Q: What does HSE give for Hg substituting for Ag (10-fold site) in SrAgO2 in C2/m (1 in 6) (remark: doubtful)?
A: The theoretical largest energy gap near the Fermi level is 0.988 eV.

Q: What does GW (G0W0 from r²SCAN) give for N substituting for O (4-fold site) in SrNi2As2O8 in R-3 (1 in 32)?
A: The theoretical largest energy gap near the Fermi level is 2.973 eV and the theoretical HOMO-LUMO energy gap ΔE<sub>HL</sub> is 2.973 eV.

Task: estimate the GGA-PBEsol result for a neutral missing S atom (next to 3 Co and 1 Mg) in Co<sub>4</sub>MgS<sub>8</sub>Zn in #216 (28-atom cell).
Answer: theoretical largest energy gap near the Fermi level 0.356 eV and theoretical HOMO-LUMO energy gap ΔE<sub>HL</sub> 0.356 eV

Q: What does HSE give for As substituting for P (site 1 of 2) in O<sub>14</sub>P<sub>4</sub>SrV<sub>2</sub> in #2 (1 in 8) (remark: doubtful)?
A: The theoretical largest energy gap near the Fermi level is 3.167 eV.

Q: What does TM give for Sn substituting for In in Al<sub>3</sub>GaIn<sub>2</sub>Sb<sub>6</sub> in #3 (1 in 4)?
A: The theoretical largest energy gap near the Fermi level is 0.297 eV and the theoretical HOMO-LUMO energy gap ΔE<sub>HL</sub> is 0.000 eV.

In experiments on undoped CrSiTe3 (layered rhombohedral R-3), the band gap is 0.4 eV (single crystal, 300 K, UV-visible absorption).
Q: What does HSE give for Ge substituting for Si in CrSiTe<sub>3</sub> in #148 (1 in 6)?
A: The theoretical largest energy gap near the Fermi level is 0.785 eV, the theoretical HOMO-LUMO energy gap ΔE<sub>HL</sub> is 0.785 eV, the M<sub>tot</sub> per cell is 18 Bohr magnetons and the largest local spin magnetic moment μ<sub>spin</sub> is 3.448 Bohr magnetons.

Q: What does SCAN give for Ba<sub>2</sub>O<sub>15</sub>Rh<sub>8</sub>S in #160?
A: The theoretical largest energy gap near the Fermi level is 1.353 eV and the theoretical HOMO-LUMO energy gap ΔE<sub>HL</sub> is 0.000 eV.

Q: What does r²SCAN give for Bi substituting for Te (next to 4 Hg) in Cd<sub>2</sub>Hg<sub>2</sub>MgTe<sub>5</sub> in #22 (1 in 15)?
A: The theoretical largest energy gap near the Fermi level is 0.354 eV and the theoretical HOMO-LUMO energy gap ΔE<sub>HL</sub> is 0.000 eV.

Q: What does r²SCAN+rVV10 give for a neutral In vacancy (site 3 of 4) in In2TeSe in P3m1 (32-atom cell)?
A: The theoretical largest energy gap near the Fermi level is 0.475 eV and the theoretical HOMO-LUMO energy gap ΔE<sub>HL</sub> is 0.000 eV.

Q: What does HSE give for Al<sub>4</sub>GaIn<sub>2</sub>P<sub>7</sub> in #44?
A: The theoretical largest energy gap near the Fermi level is 2.032 eV and the theoretical HOMO-LUMO energy gap ΔE<sub>HL</sub> is 2.032 eV.

Task: estimate the N12 result for Ge substituting for C (3-fold site) in C<sub>2</sub>CsN<sub>5</sub> in #15 (6.25% Ge).
Answer: theoretical largest energy gap near the Fermi level 2.622 eV and theoretical HOMO-LUMO energy gap ΔE<sub>HL</sub> 2.622 eV

Task: estimate the HSE result for Al<sub>2</sub>As<sub>3</sub>Ga in #156.
Answer: theoretical largest energy gap near the Fermi level 2.034 eV and theoretical HOMO-LUMO energy gap ΔE<sub>HL</sub> 2.034 eV

Q: What does DD-r²SCANH give for Ba2Zr3O8 in C2/m?
A: The theoretical largest energy gap near the Fermi level is 6.714 eV and the theoretical HOMO-LUMO energy gap ΔE<sub>HL</sub> is 6.714 eV.

Q: What does HISS give for Al<sub>5</sub>As<sub>7</sub>Ga<sub>2</sub> in #8?
A: The theoretical largest energy gap near the Fermi level is 2.342 eV and the theoretical HOMO-LUMO energy gap ΔE<sub>HL</sub> is 2.342 eV.

Task: estimate the HSE result for ClKO<sub>2</sub> in #63.
Answer: theoretical largest energy gap near the Fermi level 4.159 eV and theoretical HOMO-LUMO energy gap ΔE<sub>HL</sub> 4.159 eV

Task: estimate the HSE result for a neutral missing Si atom (site 1 of 3) in GeMg<sub>3</sub>N<sub>8</sub>Si<sub>4</sub> in #5 (32-atom cell).
Answer: theoretical largest energy gap near the Fermi level 1.251 eV and theoretical HOMO-LUMO energy gap ΔE<sub>HL</sub> 1.251 eV

Q: What does DD-r²SCANH give for Sb substituting for Si in Ag2ZnSiTe4 in I-4 (12.5% Sb) (remark: doubtful)?
A: The theoretical largest energy gap near the Fermi level is 0.535 eV and the theoretical HOMO-LUMO energy gap ΔE<sub>HL</sub> is 0.535 eV.

Q: What does r²SCAN+D4 give for Cd substituting for Cu in delafossite LaCuO2 in R-3m (25% Cd)?
A: The theoretical largest energy gap near the Fermi level is 1.532 eV and the theoretical HOMO-LUMO energy gap ΔE<sub>HL</sub> is 0.000 eV.

Q: What does SCAN0 give for BaI<sub>6</sub>SrTl<sub>2</sub> in #146?
A: The theoretical largest energy gap near the Fermi level is 5.259 eV and the theoretical HOMO-LUMO energy gap ΔE<sub>HL</sub> is 5.259 eV.

Q: What does HSE give for Zn substituting for Cd (next to 4 S) in Cd<sub>3</sub>S<sub>2</sub>Se in #31 (1 in 12)?
A: The theoretical largest energy gap near the Fermi level is 1.709 eV and the theoretical HOMO-LUMO energy gap ΔE<sub>HL</sub> is 1.709 eV.

Task: estimate the LDA result for Ca substituting for Mg (site 2 of 2) in MgS in #59 (1 in 24).
Answer: theoretical largest energy gap near the Fermi level 3.201 eV and theoretical HOMO-LUMO energy gap ΔE<sub>HL</sub> 3.201 eV

Q: What does r²SCAN+D3(BJ)-ATM give for C substituting for O (site 1 of 2) in orthorhombic perovskite AlO<sub>3</sub>Sc (4.17% C) (remark: doubtful)?
A: The theoretical largest energy gap near the Fermi level is 1.756 eV.

Task: estimate the HSE result for Sb substituting for P (site 4 of 4) in Al<sub>6</sub>AsNP<sub>4</sub> in #6 (1 in 8).
Answer: theoretical largest energy gap near the Fermi level 0.379 eV and theoretical HOMO-LUMO energy gap ΔE<sub>HL</sub> 0.379 eV

Q: What does HISS give for Ge substituting for Si in O<sub>5</sub>SiV<sub>2</sub> in #141 (1 in 4)?
A: The theoretical largest energy gap near the Fermi level is 3.712 eV, the theoretical HOMO-LUMO energy gap ΔE<sub>HL</sub> is 3.712 eV, the M<sub>tot</sub> per cell is 16 Bohr magnetons and the largest local spin magnetic moment μ<sub>spin</sub> is 1.673 Bohr magnetons.